[r²SCAN+rVV10] Rh2BaAs (R-3m, no. 166): density of states within about 0.2 eV of the Fermi level = 0.383 states/eV per atom, mean Fermi velocity = 4.567 10⁵ m/s
[DFT-LDA] Ir2CaSiGe (I4mm, no. 107), (100) plane strained biaxially by +2%, remaining dimensions unchanged: density of states within about 0.2 eV of the Fermi level = 0.278 states/eV per atom, energy relative to the unstrained cell = 13.87 meV/atom, mean in-plane stress, positive in tension = 6.234 GPa
[GGA-PBEsol] Ag2CuAu3 (C2/m, no. 12): calculated band gap = 0.0 eV
[LDA+SOC] AlSr (I4/mmm, no. 139), cell parameters taken from BaAl: density of states within about 0.2 eV of the Fermi level = 0.695 states/eV per atom
[vdW-DF2] Al3Si (Pm-3m): calculated band gap = 0.0 eV
[GGA-PBEsol] CaHOBr (P6_3mc, no. 186), cell parameters taken from SrHOBr (remark: without LO-TO splitting): highest zone-center phonon frequency = 3580 cm⁻¹
[HSE12] In2GaAl2Sb5 (R3m): calculated smallest direct gap = 0.828 eV, hole mass (harmonic mean over directions) = 0.151 m_e
[SevenNet-l3i5+D3(BJ) (machine-learned potential)] Nb2ScYO8 (P2, no. 3): highest zone-centre vibration of the computed cell = 792.0 cm⁻¹
[r²SCAN] BeMg3N2O (P4/mmm, no. 123) (remark: without LO-TO splitting): highest zone-center phonon frequency = 1316 cm⁻¹
[MACE-MPA-0 (machine-learned potential)] Pd2CaPGe (I4mm, no. 107): lowest optical phonon at the zone centre (negative if imaginary) = 69.01 cm⁻¹
[HISS+SOC] Ru2Nb (I4/mmm, no. 139): density of states within about 0.2 eV of the Fermi level = 0.427 states/eV per atom, mean Fermi velocity = 6.289 10⁵ m/s
[GGA-PBEsol] CaMg2AsP (P-3m1), 2 + 2 superlattice: static dielectric constant = 15
[SCAN] PtK2P2 (Cmcm, no. 63): calculated smallest direct gap = 0.748 eV
[r²SCAN+SOC] HfZr2N (C2), +1% uniaxial strain along [100]: volume = 18 Å³ per atom
[r²SCAN] ordered Ba0.5Ca0.5F2 (Cmcm, no. 63) (remark: doubtful): hole mass (harmonic mean over directions) = 4.457 m_e
[r²SCAN] Sn6SiO8 (F-43m, no. 216), under +1.12% shear between [110] and [001] (remark: without LO-TO splitting): highest zone-center phonon frequency = 884 cm⁻¹
[evGW@r²SCAN] SiBr2Cl (C2/m, no. 12), under 1.5 GPa: calculated smallest direct gap = 7.468 eV
[HSE06+D3(BJ)] β-V2O5, under uniaxial strain of +1.2% in the [100] direction (remark: without LO-TO splitting): highest zone-center phonon frequency = 1160 cm⁻¹ [experiment: unstrained V2O5 (P21/m): highest zone-centre phonon 1017 cm⁻¹ (powder, Raman spectroscopy)]
[HSE] MnPd3 (Pm-3m), on the lattice of MnNi3: density of states within about 0.2 eV of the Fermi level = 0.393 states/eV per atom, spin polarisation near the Fermi level = -52.21 %, largest spin moment on one atom = 4.109 μB [experiment: unstrained MnPd3 (long-period Cu3Au-type superlattice, I4/mmm): ordered moment 4.1 μB (powder, for Mn, neutron diffraction)]
[HSE] Tl2SeSO5 (P1), on the lattice of Cs2SeSO5: lowest optical phonon at the zone centre (negative if imaginary) = 21.91 cm⁻¹
[GGA-PBEsol] MoTa7 (Cmmm, no. 65), -2.4% (010) biaxial strain: density of states within about 0.2 eV of the Fermi level = 1.153 states/eV per atom, energy relative to the unstrained cell = 19.49 meV/atom, mean in-plane stress, positive in tension = -7.705 GPa
[PBEsol+D3] CaSr2SbCl3 (P4/mmm, no. 123): elastic constant C33 = 96.93 GPa, elastic constant C44 = 12.43 GPa, highest zone-centre vibration of the computed cell = 246.3 cm⁻¹, Poisson's ratio (Hill average) = 0.247, longitudinal speed of sound in a polycrystal = 4.252 km/s, transverse speed of sound in a polycrystal = 2.465 km/s
[HSE12s] TaNbV4 (F-43m): calculated band gap = 0.0 eV
[GGA-PBEsol] InHgSc2 (Fm-3m, no. 225) (remark: without LO-TO splitting): highest zone-center phonon frequency = 198 cm⁻¹
[DFT-LDA] CoRu2Mo (P4/mmm, no. 123): volume = 13 Å³ per atom
[GGA-PBEsol] RbI (F-43m, no. 216): shear modulus (Hill average) = 0.56 GPa, Young's modulus (Hill average) = 1.63 GPa, energy relative to the rocksalt structure = 114.7 meV/atom, Poisson's ratio (Hill average) = 0.461 [experiment: RbI (Fm-3m): shear modulus 4.9 GPa (polycrystal, 298 K), Young's modulus 13 GPa (polycrystal, 298 K), Poisson's ratio 0.303 (isotropic average of measured elastic constants)]
[rev-vdW-DF2] NbTiZr2N4 (I4/mmm, no. 139): calculated band gap = 0.0 eV
[GGA-PBEsol] HgCu2GeS3Te (Cm, no. 8): formation energy = -0.3 eV per atom
[OFR2] In2Y2S (R-3m, no. 166), +1% (0001) biaxial strain: density of states within about 0.2 eV of the Fermi level = 0.625 states/eV per atom
[SCAN] ordered V2BSn0.5Ge0.5 (P-6m2, no. 187): density of states within about 0.2 eV of the Fermi level = 0.682 states/eV per atom
[GGA-PBEsol] α-AlAgO2, -1% (0001) biaxial strain: energy relative to the unstrained cell = 2.905 meV/atom, mean in-plane stress, positive in tension = -3.920 GPa
[GW (G₀W₀@r²SCAN)] RbIO3 (Pmn2_1, no. 31): calculated smallest direct gap = 3.953 eV, median energy of the optical transitions = 8.721 eV [experiment: RbIO3 (R3m): optical gap 4.0 eV (at an unstated temperature)]